[PBE+D3(BJ)] Mo2S3Se [P3m1], P substituting for S (site 1 of 3), 16.7% P: lattice parameter a = 3.181 Å, c = 12.01 Å, doped-site bond distance d_avg, averaged over the 3 nearest neighbours = 2.441 Å, relative change in volume per atom = -1.686 %
[DFT (PBE)] nickel hafnium titanium oxide Ni₂HfTiO₆ [R3], Cu incorporated on the Ni sublattice (site 2 of 2), 1 in 8: lattice parameter a = 5.215 Å, c = 13.90 Å, doped-site bond distance d_avg, averaged over the 6 nearest neighbours = 2.153 Å, relative change in volume per atom = 0.441 %
[DFT (PBE)] intermetallic TiZnGa₂ [P4/mmm], Mg incorporated on the Zn sublattice, 1 in 8: lattice parameter a = 3.985 Å, c = 3.886 Å, doped-site bond distance d_avg, averaged over the 12 nearest neighbours = 2.823 Å, relative change in volume per atom = 0.950 %
[DFT (PBE)] cubic BAs: lattice parameter a = 4.809 Å, crystallographic density D_x = 5.119 g/cm3, mean NN distance = 2.082 Å, min. internuclear distance = 2.082 Å [observed: a = 4.777 Å, density 5.22 g/cm³ (zincblende, 300 K)]
[DFT (PBEsol)] CuAu-I ordered InGaAs2 [P-4m2]: lattice parameter a = 4.145 Å, c = 5.910 Å, crystallographic density D_x = 5.467 g/cm3, mean NN distance = 2.513 Å, As–neighbour distance averaged over the 4 closest atoms = 2.547 Å
[DFT (PBE)] intermetallic PdAuSn₂, (101̄0) surface slab, about 15 Å thick: lattice parameter a = 4.227 Å, unit-cell edge length b = 5.705 Å, mean NN distance = 2.756 Å, thickness excluding van der Waals radii = 13.12 Å
[r2SCAN meta-GGA] In8P3As5 [P2]: lattice parameter a = 8.537 Å, unit-cell edge length b = 6.025 Å, c = 9.533 Å, β (conventional cell) = 116.6 degrees
[DFT-LDA] Si₂GeN₄ [P2₁/m]: lattice parameter a = 7.701 Å, unit-cell edge length b = 2.950 Å, c = 7.732 Å, crystallographic density D_x = 4.021 g/cm3, mean NN distance = 1.740 Å, β (conventional cell) = 119.6 degrees
[r2SCAN meta-GGA] CaSeO4 [I41/a], N substituting for O, 1 in 16: lattice parameter a = 5.069 Å, c = 11.68 Å, average distance from the impurity site to its closest neighbour = 1.737 Å, relative change in volume per atom = 0.998 %
[PBE+D3(BJ)] In₂SeTe [Cm]: lattice parameter a = 7.257 Å, unit-cell edge length b = 4.189 Å, c = 8.819 Å, crystallographic density D_x = 5.617 g/cm3, mean NN distance = 2.755 Å, Te–neighbour distance averaged over the 3 closest atoms = 2.825 Å
[r2SCAN meta-GGA] MoGeSi [Fdd2]: lattice parameter a = 4.692 Å, unit-cell edge length b = 8.775 Å, c = 8.292 Å, crystallographic density D_x = 7.653 g/cm3, mean NN distance = 2.571 Å, min. internuclear distance = 2.568 Å
[DFT (PBEsol)] epsilon-FeSi [P2₁3]: lattice parameter a = 4.423 Å [observed: a = 4.489 Å (cubic)]
[DFT (PBEsol)] Hf3ZrO8 [P-42m], Sc substituting for Hf (site 2 of 2), 1 in 6: lattice parameter a = 5.060 Å, c = 5.099 Å, relative change in volume per atom = 0.129 %
[DFT (PBE)] MnGa4 [Im-3m]: lattice parameter a = 5.616 Å [observed: a = 5.596 Å (cubic PtHg4 type, 300 K, powder X-ray diffraction)]
[DFT (PBEsol)] calcium lead sulfide CaPbS₂ [R3̄m], As incorporated on the S sublattice, 1 in 14: lattice parameter a = 4.078 Å, c = 20.27 Å, doped-site bond distance d_avg, averaged over the 6 nearest neighbours = 2.907 Å, relative change in volume per atom = 0.386 %
[DFT-LDA] antifluorite Na₂Te: lattice parameter a = 7.111 Å, crystallographic density D_x = 3.207 g/cm3, mean NN distance = 3.079 Å, min. internuclear distance = 3.079 Å [observed: a = 7.329 Å (antifluorite), density 2.9 g/cm³]
[DFT (PBEsol)] Ge₂SiC [P3m1], Sb incorporated on the Ge sublattice (3-fold site), 1 in 18: lattice parameter a = 3.573 Å, c = 5.981 Å, doped-site bond distance d_avg, averaged over the 3 nearest neighbours = 2.452 Å, relative change in volume per atom = 2.228 %
[DFT (PBE)] platinum palladium silicide PtPdSi [F4̄3m], Cu incorporated on the Pd sublattice, 1 in 8: lattice parameter a = 5.723 Å, doped-site bond distance d_avg, averaged over the 4 nearest neighbours = 2.477 Å, relative change in volume per atom = -0.399 %
[DFT (PBE)] β-Si₃N₄ [P6₃/m], Sb incorporated on the Si sublattice, 1 in 12: lattice parameter a = 7.763 Å, c = 2.986 Å, doped-site bond distance d_avg, averaged over the 4 nearest neighbours = 2.051 Å, relative change in volume per atom = 4.599 %
[r2SCAN meta-GGA] aluminum gallium zinc oxide AlGaZnO₄ [Imma]: lattice parameter a = 5.760 Å, unit-cell edge length b = 5.835 Å, c = 8.220 Å
[DFT (PBEsol)] indium telluride InTe, 2D form: lattice parameter a = 4.278 Å, thickness excluding van der Waals radii = 5.555 Å
[DFT (PBE)] yttrium indium nitride YInN₂ [P4/mmm]: lattice parameter a = 3.411 Å, c = 4.825 Å, crystallographic density D_x = 6.853 g/cm3, mean NN distance = 2.412 Å, min. internuclear distance = 2.412 Å
[PBE+D3(BJ)] SbGaSe₂Te [R3m]: lattice parameter a = 3.927 Å, c = 28.11 Å, crystallographic density D_x = 6.331 g/cm3, mean NN distance = 2.758 Å, mean layer spacing = 9.369 Å
[DFT (PBE)] SiGe [P6̄m2], Ga incorporated on the Si sublattice (next to 4 Si), 1 in 36: lattice parameter a = 3.947 Å, c = 13.06 Å, doped-site bond distance d_avg, averaged over the 4 nearest neighbours = 2.424 Å, relative change in volume per atom = 0.152 %